DFT results

Within DFT-r2SCAN, CdBeSe2 in I-42d is found to have a formation enthalpy of -0.8 eV per atom.
magnesium telluride (MgTe) in R3m, rhombohedral was studied in r²SCAN+rVV10, where its formation enthalpy equals -1.0 eV per atom. When MgTe (P63mc) is measured, the formation enthalpy is -208 kJ/mol (powder, tabulated experimental enthalpy).
Within r²SCAN+rVV10, CsNdTe$_{2}$ in R$\bar{3}$m, rhombohedral is found to have a formation enthalpy of -1.7 eV per atom.
Li$_{2}$In$_{2}$SiS$_{6}$ in Cc, monoclinic was studied in DFT-r2SCAN, where its formation enthalpy equals -1.0 eV per atom.
AgCuIn$_{2}$Te$_{2}$Se$_{2}$ in C2, monoclinic was studied in r²SCAN+rVV10, where its formation enthalpy equals -0.4 eV per atom.
Within DFT-r2SCAN, CaLa$_{2}$S$_{2}$F$_{4}$ in I4/mmm, tetragonal is found to have a formation enthalpy of -3.7 eV per atom.
Within r²SCAN+U, Zn$_{2}$Fe$_{3}$CrO$_{8}$ in R$\bar{3}$m, rhombohedral is found to have a formation enthalpy of -1.8 eV per atom.
MnAs$_{2}$O$_{4}$ in P4$_{2}$/mbc, tetragonal was studied in r²SCAN+U, where its formation enthalpy equals -1.6 eV per atom.